DFT results

1. OP2SSe (P1), lattice fixed to that of As2OSeS: HSE06 lowest zone-centre optic mode frequency (negative when imaginary) 40.37 cm^-1
2. AlMg4Sn (P4/mmm): rVV10 lowest zone-centre optic mode frequency (negative when imaginary) 87.24 cm^-1
3. Pt2Sc (I4/mmm): PET-OMat-S (machine-learned potential) lowest zone-centre optic mode frequency (negative when imaginary) 57.72 cm^-1
4. CoGaMn2 (F-43m), under biaxial strain of +1.6% in the (111) plane: r2SCAN lowest zone-centre optic mode frequency (negative when imaginary) 152.8 cm^-1
5. GeHfO6Sn (P312): HSE06 lowest zone-centre optic mode frequency (negative when imaginary) 81.42 cm^-1
6. Al3GaP3Sb (Cm): r2SCAN lowest zone-centre optic mode frequency (negative when imaginary) 66.70 cm^-1
7. Hf2TiN3 (Immm): PBEsol lowest zone-centre optic mode frequency (negative when imaginary) 136.4 cm^-1
8. Co4Ni (Immm), +2.4% biaxial strain in the (100) plane, other dimensions held: r2SCAN lowest zone-centre optic mode frequency (negative when imaginary) 112.2 cm^-1
9. Br2O2Pb2Zn (C2/m): LDA lowest zone-centre optic mode frequency (negative when imaginary) 61.61 cm^-1
10. CaLu2O4 (Cmcm): r2SCAN lowest zone-centre optic mode frequency (negative when imaginary) 35.87 cm^-1, κl,avg (300 K) 6.997 W/m-K, average κL at 300 K (isotopically pure) 7.014 W/m-K
11. GeSi4 (Imm2): r2SCAN lowest zone-centre optic mode frequency (negative when imaginary) 96.83 cm^-1, κl,avg (300 K) 59.23 W/m-K, average κL at 300 K (isotopically pure) 64.62 W/m-K [lab value: Si0.8Ge0.2 (alloy, Fd-3m): thermal conductivity = 9 W/(m K) (298 K, bulk alloy, approximate)]
12. antifluorite dimagnesium silicide, under biaxial strain of +1% in the (001) plane: PBEsol lowest zone-centre optic mode frequency (negative when imaginary) 248.7 cm^-1
13. B2IrLaRu (I-4m2): HSE12s lowest zone-centre optic mode frequency (negative when imaginary) 92.40 cm^-1
14. Au2Cs3I (Immm): vdW-DF3-opt1 lowest zone-centre optic mode frequency (negative when imaginary) 23.04 cm^-1
15. O3-LiMoO2, external pressure of 2 GPa: HSE06 lowest zone-centre optic mode frequency (negative when imaginary) 267.5 cm^-1
16. FPdSe2 (C222_1): LDA lowest zone-centre optic mode frequency (negative when imaginary) 39.81 cm^-1
17. YBS3 (C2/m): PET-OMAD-S (machine-learned potential) lowest zone-centre optic mode frequency (negative when imaginary) 108.0 cm^-1
18. Pd5Ta (Cmmm), under biaxial strain of +1.6% in the (010) plane: PBEsol lowest zone-centre optic mode frequency (negative when imaginary) 100.2 cm^-1
19. Al3Bi3Cd3S2Se (Cm): r2SCAN lowest zone-centre optic mode frequency (negative when imaginary) 39.36 cm^-1
20. EuMn2Sb2 (P3m1): MACE-MPA-0 (machine-learned potential) lowest zone-centre optic mode frequency (negative when imaginary) 51.42 cm^-1
21. Al2As2InP (Imm2), external pressure of 2 GPa: r2SCAN lowest zone-centre optic mode frequency (negative when imaginary) 79.07 cm^-1, κl,avg (300 K) 28.98 W/m-K, average κL at 300 K (isotopically pure) 29.04 W/m-K
22. CoNiSi2Zr (I-4m2), +1% strain applied along the [001] axis: PET-OMat-S (machine-learned potential) lowest zone-centre optic mode frequency (negative when imaginary) 159.6 cm^-1
23. Al3AsP2 (I-4m2): r2SCAN lowest zone-centre optic mode frequency (negative when imaginary) 117.3 cm^-1, κl,avg (300 K) 55.29 W/m-K, κ_lat ⊥ c at 300 K 63.17 W/m-K, average κL at 300 K (isotopically pure) 55.29 W/m-K
24. wurtzite AlAs (P63mc), at 4 GPa: r2SCAN lowest zone-centre optic mode frequency (negative when imaginary) 71.31 cm^-1, κl,avg (300 K) 87.35 W/m-K, κ_lat ⊥ c at 300 K 87.73 W/m-K, c-axis phonon thermal conductivity κph at T = 300 K 86.60 W/m-K, average κL at 300 K (isotopically pure) 87.35 W/m-K [lab value: AlAs (F-43m) at ambient pressure: thermal conductivity = 91 W/(m K) (300 K, handbook value), thermal conductivity = 84 W/(m K) (bulk, approximate value)]